- Mg₃SeTe₂ (P3m1), +0.5% biaxial strain in the (0001) plane: r²SCAN+D4 energy relative to the unstrained cell 0.335 meV/atom, mean in-plane stress, positive in tension 0.375 GPa
- awaruite (FeNi₃), -3% biaxial strain in the (001) plane: MEAM (force field) energy relative to the unstrained cell 20.21 meV/atom, mean in-plane stress, positive in tension -9.996 GPa
- ZnLiPS₄ (I4̄), -3% biaxial strain in the (001) plane: DFT-PBEsol volume 20.3 Å³/atom; vs experiment: unstrained ZnLiPS4 (I-4): volume 20.96 Å³/atom (diffraction)
- Pb2Cd2SnS5 (R3m): DFT-r2SCAN formation energy -0.62 eV/atom
- hexagonal MgB₂: MACE-MPA-0 (machine-learned potential) volume 9.5 Å³/atom; vs experiment: volume 9.68 Å³/atom (diffraction)
- GaAuSSe (Cm): r²SCAN+D3(BJ) (remark: doubtful: it includes the strain energy of another functional's geometry) formation energy -0.16 eV/atom
- Al₂GaInSb₄ (P1), P1 order with 58% unlike pairs: revTPSS mean electron effective mass 0.04 m_e
- NbTaSe₅ (Pmm2): DFT-PBE calculated smallest direct gap 0.635 eV
- GaAgSSe (P3m1): PBE+D3(BJ) density 4.953 g/cm³, mean distance to the nearest neighbour 2.429 Å, lattice constant a 3.853 Å, lattice constant c 15.05 Å, mean distance from the Ag site to its 4 nearest neighbours 2.506 Å
- AlZn (R3̄m): DFT-PBE density of states within about 0.2 eV of the Fermi level 0.313 states/eV per atom, mean Fermi velocity 14.45 10⁵ m/s
- Cs₂Se (P6₃/mmc), at 2 GPa: GW (G0W0 from PBEsol) calculated smallest direct gap 3.601 eV
- B2 YRh (Pm-3m), -1.5% uniaxial strain along [001]: DFT-PBEsol volume 19.3 Å³/atom; vs experiment: unstrained YRh (Pm-3m): volume 19.77 Å³/atom (diffraction)
- ScGaAl2N4 (P4mm), -1% uniaxial strain along [100]: DFT-PBEsol volume 9.4 Å³/atom
- In₂Pb₃O₆ (I4/mmm): DFT-r2SCAN (remark: without LO-TO splitting) highest zone-center phonon frequency 590 cm-1
- TlGaTe2, sheet, -1.5% uniaxial strain in its plane, at right angles to a shortest lattice vector: HSE06@PBE (remark: doubtful) ionization energy 4.89 eV
- Al4Ga4P5As3 (Cm): PET-OMat-S (machine-learned potential) elastic Debye temperature 412.3 K
- Cu₄NiCo₃ (C2), +0.5% biaxial strain in the (100) plane: EAM (force field) volume 11.5 Å³/atom
- A-type Lu2O3 (P-3m1), -1.5% biaxial strain in the (0001) plane: PBE+D3 energy relative to the unstrained cell 5.245 meV/atom, mean in-plane stress, positive in tension -4.500 GPa
- wurtzite AlSb, +2.4% biaxial strain in the (0001) plane, other dimensions held: DFT-PBE (remark: doubtful) static dielectric constant 14.0; vs experiment: unstrained AlSb (F-43m): static permittivity 11 (300 K)
- ordered Sc₀.₇₅In₀.₂₅N (P2₁/m): DFT (LDA) (remark: doubtful: it includes the strain energy of another functional's geometry) formation energy -1.70 eV/atom
- SnCdSSe (R3m): DFT (LDA) volume 22.6 Å³/atom
- beta-tin-type InSb (I4̄m2), +1.6% biaxial strain in the (001) plane, other dimensions held: DFT-PBEsol (remark: doubtful) energy relative to the unstrained cell 5.517 meV/atom
- AlGa₂InO₆ (R3), +1.12% shear strain between [0001] and [11-20]: DFT-r2SCAN energy relative to the unstrained cell 0.368 meV/atom, shear stress 0.964 GPa
- Ge4Si5C5 (Cm), -3.6% uniaxial strain along [100]: DFT-r2SCAN density of states within about 0.4 eV of the Fermi level 0.088 states/eV per atom, energy relative to the unstrained cell 13.07 meV/atom, uniaxial stress, positive in tension -8.028 GPa
- W₃Nb₂ (C2/m): DFT-PBEsol density of states within about 0.2 eV of the Fermi level 0.495 states/eV per atom
- delta-MgB₂H₈, -0.5% biaxial strain in the (100) plane: DFT-PBEsol calculated band gap 5.10 eV
- AlGa₂BiN₄ (Pm): PET-OMAD-S+D3(BJ) (machine-learned potential) volume 12.7 Å³/atom
- NaPO3 (R3m): MACE-MPA-0 (machine-learned potential) (remark: doubtful: it includes the strain energy of another functional's geometry) formation energy -2.06 eV/atom; vs experiment: (NaPO3)3 (Pnma): formation enthalpy -873 kcal/mol (298 K)
- Al₂NiCo (Fm3̄m): optB88-vdW elastic constant C12 151.2 GPa, elastic constant C44 120.4 GPa, largest spin moment on one atom 0.448 μB, Poisson's ratio (Hill average) 0.339, longitudinal speed of sound in a polycrystal 6.351 km/s, transverse speed of sound in a polycrystal 3.137 km/s
- Ga₂InSc₃N₆ (C2/m), C2/m order with 53% unlike pairs: DFT-HSE06 calculated band gap 2.84 eV
- Ti₂SrBaO₆ (Amm2): DFT-PBEsol longest distance from Ba to its first shell of neighbours 2.865 Å
- PdOs₃Li₃O₈ (R3̄m): PET-OMat-S (machine-learned potential) elastic constant C11 36.76 GPa, elastic constant C12 136.4 GPa, elastic constant C13 74.56 GPa, elastic constant C33 131.2 GPa, elastic constant C44 14.18 GPa